| formula | symmetry | case | theory | result | lab value |
|---|---|---|---|---|---|
| marcasite-type iron diselenide | - | - | r2SCAN | cell length a 4.782 Å; b lattice parameter 5.759 Å; c 3.583 Å; density 7.197 g/cc; mean distance to the closest neighbouring atom 2.361 Å | a = 4.804, b = 5.784, c = 3.586 Å (diffraction, on the paper's own axes), density = 7.21 g/cm³ (ferroselite) |
| lead zirconate titanate 50/50 | No. 107 | (001)-plane biaxial strain: -2.4% | PBEsol | cell length a 5.533 Å; c 8.729 Å; density 8.071 g/cc; mean distance to the closest neighbouring atom 2.024 Å; distance from titanium to the closest atom in its first coordination shell 1.804 Å; maximum first-shell bond length around titanium 2.409 Å | - |
| Ti3Hf4N7 | No. 12 | - | r2SCAN | cell length a 13.66 Å; b lattice parameter 3.117 Å; c 7.655 Å; density 10.52 g/cc; mean distance to the closest neighbouring atom 2.169 Å; angle between the a and c axes of the conventional cell 112.2 deg | - |
| Zr2BaSrO6 | No. 25 | - | PBEsol | cell length a 4.155 Å; b lattice parameter 8.303 Å; c 4.173 Å; density 5.807 g/cc; mean distance to the closest neighbouring atom 2.209 Å | - |
| calcio-olivine (calcium orthosilicate) | - | - | PBEsol | cell length a 11.20 Å; b lattice parameter 6.727 Å; c 5.071 Å; density 2.995 g/cc; mean distance to the closest neighbouring atom 1.833 Å; distance from silicon to the closest atom in its first coordination shell 1.636 Å | a = 5.076, b = 11.214, c = 6.758 Å (gamma (olivine type), ceramic, powder XRD, on the paper's own axes), density = 2.99 g/cm³ (calcio-olivine, typical value for natural mineral) |
| ZnSiN2 | P-6m2 | - | PBE+D3(BJ) | cell length a 3.141 Å; c 5.394 Å; density 4.378 g/cc; mean distance to the closest neighbouring atom 1.813 Å | - |
| lanthanum indium oxide | No. 167 | uniaxial [0001] strain of -1% | PBEsol | cell length a 5.895 Å; c 13.80 Å; density 7.237 g/cc; mean distance to the closest neighbouring atom 2.182 Å; distance from oxygen to the closest atom in its first coordination shell 2.148 Å; maximum first-shell bond length around oxygen 2.320 Å | - |
| BaFeO3 | Pm-3m | spins ferromagnetic | PBEsol | cell length a 3.887 Å; density 6.821 g/cc; mean distance to the closest neighbouring atom 2.104 Å | BaFeO3 (cubic perovskite, Pm-3m): a = 3.97 Å (powder); BaFeO3 (perovskite type): density = 6.303 g/cm³ (X-ray cell volume) |
| MoAl2 | Fm-3m | - | PBE | cell length a 6.088 Å; density 4.414 g/cc; mean distance to the closest neighbouring atom 2.636 Å | - |
| ScTaCO | P-6m2 | - | PBEsol | cell length a 3.117 Å; c 10.76 Å; density 9.316 g/cc; mean distance to the closest neighbouring atom 2.177 Å | - |
| ZrCu | No. 8 | - | PBEsol | cell length a 6.427 Å; b lattice parameter 8.159 Å; c 5.318 Å; density 7.618 g/cc; mean distance to the closest neighbouring atom 2.611 Å; angle between the a and c axes of the conventional cell 104.6 deg | ZrCu (amorphous): density = 7.3 g/cm³ (melt-spun metallic glass ribbon) |
| NiPtGeSi | No. 6 | - | PBEsol | cell length a 5.452 Å; b lattice parameter 3.484 Å; c 5.876 Å; density 10.55 g/cc; mean distance to the closest neighbouring atom 2.354 Å; angle between the a and c axes of the conventional cell 90.46 deg | - |
| PtHfSe4 | No. 10 | (100)-plane biaxial strain: +3% | PBE+D3(BJ) | cell length a 5.699 Å; b lattice parameter 3.855 Å; c 6.294 Å; density 8.285 g/cc; mean distance to the closest neighbouring atom 2.588 Å; distance from hafnium to the closest atom in its first coordination shell 2.670 Å | - |
| Zr2TiVC4 | Pmmm | +1% uniaxial strain along [100] | PBE | cell length a 3.225 Å; b lattice parameter 4.472 Å; c 6.376 Å; density 5.946 g/cc; mean distance to the closest neighbouring atom 2.236 Å; distance from carbon to the closest atom in its first coordination shell 2.236 Å | - |
| Al3Cu3Ni | No. 8 | uniaxial [010] strain of -0.75% | PBEsol | cell length a 8.736 Å; b lattice parameter 3.075 Å; c 6.463 Å; density 6.330 g/cc; mean distance to the closest neighbouring atom 2.479 Å; distance from nickel to the closest atom in its first coordination shell 2.461 Å | - |
| ScBiAl2O6 | R3 | - | PBE | cell length a 5.273 Å; c 13.37 Å; density 6.251 g/cc; mean distance to the closest neighbouring atom 1.972 Å; distance from aluminum to the closest atom in its first coordination shell 1.886 Å; maximum first-shell bond length around aluminum 2.003 Å | - |